Simulation summary

- V3InO6 (space group R3), no spin: LDA+U volume 19 Å³ per atom
- ordered Ga0.5Al0.5Sb (space group P3m1): PW91 volume 30 Å³ per atom
- cubic PrO2: PET-OMat-S (machine-learned potential) volume 16 Å³ per atom [expt.: volume 13.08 Å³/atom (diffraction)]
- ordered Sn0.25Ge0.75 (space group P-6m2), biaxially strained by -2% in the (0001) plane: GFN1-xTB (tight binding) volume 26 Å³ per atom
- HfNbAlC (space group P-3m1), uniaxial [0001] strain of +3%: r2SCAN meta-GGA volume 16 Å³ per atom
- InSnTe2 (space group P4/mmm), biaxially strained by -1% in the (001) plane: DFT-LDA volume 29 Å³ per atom
- PdNiAs (space group P-62m): AM05 volume 14 Å³ per atom
- TaAg3 (space group Pm-3m), uniaxial [111] strain of +1.5%: PET-OMat-S (machine-learned potential) volume 18 Å³ per atom
- ZrTiS4 (space group P-3m1), -1.2% biaxial strain in the (0001) plane: MACE-MPA-0+D3(BJ) (machine-learned potential) volume 20 Å³ per atom
- α-MgCl2 (space group R-3m): PBE+D3(BJ) volume 22 Å³ per atom [expt.: volume 21.88 Å³/atom (diffraction)]
- ordered In0.5Ga0.25Al0.25N (space group Aem2): SevenNet-0 (machine-learned potential) volume 13 Å³ per atom
- Mn3Co20B6 (space group Fm-3m): DFT (PBE) volume 10 Å³ per atom